Task: estimate the DFT-PBE result for Li2BeB [P21/m].
Answer: ΔEf -0.1 eV per atom

Task: estimate the DFT-r2SCAN result for Li2Ti2CO2 [R-3m, no. 166].
Answer: ΔEf -1.9 eV per atom

Task: estimate the DFT-r2SCAN result for LaPd5 [Cmmm, no. 65].
Answer: net spin moment 0.0 Bohr magnetons per atom

Q: What does r2SCAN+rVV10 give for La2ThBe3Si3 [P63/mcm, no. 193]?
A: The direction-averaged CLTE at 300 K (full QHA with r2SCAN) is 7.6 ppm/°C and the proportion of the expansion from positive-γ modes canceled by negative-γ modes at 300 K in r²SCAN is 0.0 %.

Task: estimate the DFT-HSE06 result for LiBaInAs2 [P3m1, no. 156].
Answer: ΔEf -0.9 eV per atom

Q: What does DFT-r2SCAN give for zinc-blende AlAs [F-43m, no. 216]?
A: The ion-clamped dielectric constant is 8.18.
As measured, it has an electronic permittivity of 8.2 (zinc-blende).

Task: estimate the DFT-r2SCAN result for SrHgS2 [C2/m].
Answer: ΔEf -1.3 eV per atom

Q: What does r2SCAN+rVV10 give for Hf2Rh [I4/mcm]?
A: The mass per unit volume is 13.28 g/cc, the ΔE vs. competing phases is 58 meV per atom, the E_coh is 7.02 eV per atom and the DOS at EF is 1.12 per eV per atom.

Q: What does rev-vdW-DF2 give for NbS3 [P21/m, no. 11]?
A: The mass per unit volume is 4.33 g/cc, the ΔE vs. competing phases is 37 meV per atom and the DOS at EF is 0.30 per eV per atom.
As measured, NbS3 (distorted ZrSe3 type, P-1) has a density of 4.143 g/cm³.

Task: estimate the r2SCAN+U result for α-NaCoO2.
Answer: ΔEf -1.5 eV per atom

Task: estimate the DFT-r2SCAN result for K3ScV2O8 [P-3m1, no. 164].
Answer: volume 15 Å³/atom
Experimentally, it has a volume of 15.36 Å³/atom (293 K, diffraction).

Task: estimate the r2SCAN+rVV10 result for Li4CuCl5 [Cmmm, no. 65].
Answer: volume 16 Å³/atom